Calculated properties

At the DFT (PBEsol) level, Zr3Te (Pm-3m) (remark: without LO-TO splitting) shows a highest zone-center phonon of 204 cm-1.
At the DFT (PBEsol) level, Ce4Mn4SiGe3 (I4mm) (at 20 GPa) (remark: without LO-TO splitting) shows a highest zone-center phonon of 423 cm-1.
At the DFT (r2SCAN) level, MoNi$_3$ (Pmmm, no. 47) (remark: without LO-TO splitting) shows a highest zone-center phonon of 270 cm-1.
According to DFT (r2SCAN), CsRbThSrS4 (P2/m) (remark: without LO-TO splitting) has a highest zone-center phonon of 288 cm-1.
According to hybrid DFT (HSE06), SrPbS$_2$ (R$\bar{3}$m, no. 166) (remark: without LO-TO splitting) has a highest zone-center phonon of 246 cm-1.
According to hybrid DFT (HSE06), Ta$_3$Cu (P4/mmm, no. 123) (remark: without LO-TO splitting) has a highest zone-center phonon of 177 cm-1.
According to DFT (LDA), B1 zinc oxide (uniaxial ε_[001] = +1%, ε$_⊥$ = 0) (remark: without LO-TO splitting) has a highest zone-center phonon of 247 cm-1. Experimentally, unstrained ZnO (P63mc) has a highest zone-centre phonon of 551.7 cm⁻¹ (single crystal, 10 K, inelastic neutron scattering).
According to HSE06+D3, In$_3$AlS$_6$ (Cm, no. 8) (at 4 GPa) (remark: without LO-TO splitting) has a highest zone-center phonon of 561 cm-1.
At the BEEF-vdW level, Sr$_2$SeH$_2$ (I4/mmm, no. 139) (remark: without LO-TO splitting) shows a highest zone-center phonon of 934 cm-1.
At the PET-OMat-S (machine-learned potential) level, CaRu2SiP (I4mm) (remark: without LO-TO splitting) shows a highest zone-center phonon of 378 cm-1.
At the HSE12 level, Zn$_2$PbO$_4$ (Fd$\bar{3}$m, no. 227) (remark: without LO-TO splitting) shows a highest zone-center phonon of 674 cm-1.
According to DFT (PBEsol), Cd$_4$PbS$_3$Te$_2$ (R3m, no. 160) (using the Cd$_4$HgS$_3$Te$_2$ cell parameters) (remark: without LO-TO splitting) has a highest zone-center phonon of 307 cm-1.
At the N12 level, TaVPd2Si4 (P4/mmm) (remark: without LO-TO splitting) shows a highest zone-center phonon of 340 cm-1.
At the DFT (PBEsol) level, YNi$_4$Si (Cmmm, no. 65) (remark: without LO-TO splitting) shows a highest zone-center phonon of 388 cm-1.
At the DFT (r2SCAN) level, RuCo$_3$Al$_4$ (P4/mmm, no. 123) (remark: without LO-TO splitting) shows a highest zone-center phonon of 430 cm-1.
According to PET-OMAD-S (machine-learned potential), MgIr2Ga (P4/mmm) (+1.5% biaxial strain in the (100) plane) (remark: without LO-TO splitting) has a highest zone-center phonon of 357 cm-1.
According to hybrid DFT (HSE06), Mg2GeO4 (Imma) (remark: without LO-TO splitting) has a highest zone-center phonon of 813 cm-1. Experiment gives Mg2GeO4 (Fd-3m) a highest zone-centre phonon of 777 cm⁻¹ (powder, Raman).
According to DFT (LDA), Be$_3$HgTe$_4$ (P$\bar{4}$3m, no. 215) (+3% biaxial strain parallel to (110), zero out-of-plane strain) (remark: without LO-TO splitting) has a highest zone-center phonon of 457 cm-1.
According to hybrid DFT (HSE06), Hf$_5$Zn (P$\bar{6}$2m, no. 189) (remark: without LO-TO splitting) has a highest zone-center phonon of 160 cm-1.
According to PET-OMAD-S (machine-learned potential), Mg$_2$Y$_3$Sc (P4/mmm, no. 123) (uniaxial [100] strain of +1.5%) (remark: without LO-TO splitting) has a highest zone-center phonon of 220 cm-1.
According to MACE-MPA-0 (machine-learned potential), CuPdP (P4/nmm, no. 129) (remark: without LO-TO splitting) has a highest zone-center phonon of 314 cm-1.
At the DFT (r2SCAN) level, dolomite-type CdMgC$_2$O$_6$ (R$\bar{3}$, no. 148) (remark: without LO-TO splitting) shows a highest zone-center phonon of 1435 cm-1.
According to DFT (PBEsol), calcium hafnate (C2/m, no. 12) (remark: without LO-TO splitting) has a highest zone-center phonon of 677 cm-1.
According to SevenNet-l3i5 (machine-learned potential), LiLaSe2 (R-3m) (remark: without LO-TO splitting) has a highest zone-center phonon of 215 cm-1.